DFT results

hexagonal sodium yttrium oxide [P63/mmc, hexagonal], uniaxial [11-20] strain of -2%
functional: GGA-PBEsol
remark: without LO-TO splitting
top zone-centre optical mode: 527 cm^-1

triclinic InB4PSb2As2 [P1, triclinic]
functional: r2SCAN meta-GGA
remark: doubtful
conduction-band effective mass: 0.39 mₑ

L1₂-ordered AgPt3, uniaxial [001] strain of +1.6%
functional: LAK
average volume per atom: 16.7 Å³ per atom
lab value: unstrained AgPt3 (Pm-3m): volume = 14.83 Å³/atom (diffraction)

tetragonal CaRbH2F [P4/mmm, tetragonal]
functional: AFQMC
E_coh per atom: 3.203 eV per atom